V3C2N [Immm] (+1.5% biaxial strain in the (001) plane, other dimensions held) was studied in HISS, where its theoretical band gap equals 0.00 eV. In the lab, unstrained GeSe2O6 (P21/c) shows a band gap of 5.27 eV (powder, optical diffuse reflectance). Within HSE, monoclinic GeSe2O6 [No. 14] (under biaxial strain of +1% in the (100) plane, other dimensions fixed) is found to have a theoretical direct band gap of 5.742 eV. orthorhombic VPt2 [No. 63] was studied in DFT-LDA, where its theoretical band gap equals 0.00 eV. Within OFR2, tetragonal Hf2CrIn [No. 123] (uniaxial strain ε = +1.6% along [100]) is found to have a cell volume per atom of 18.6 Å³/atom. Within GGA-PBEsol, monoclinic MgCu2GeTeSe3 [No. 8] is found to have a compression modulus of 60 GPa. Within rev-vdW-DF2, InPd [P63/mmc] (remark: without LO-TO splitting) is found to have an ω_max(Γ) of 184 1/cm. orthorhombic Mg2ZnO3 [No. 63] was studied in PET-OMat-S (machine-learned potential), where its cell volume per atom equals 9.8 Å³/atom. Within GGA-PBEsol, orthorhombic Zr2HfN [No. 71] is found to have an isotropic Poisson ratio (VRH) of 0.334, a polycrystalline longitudinal sound velocity of 4.978 km/s, an aggregate shear-wave velocity V_S of 2.487 km/s and a θ_D from elastic constants of 319.2 K.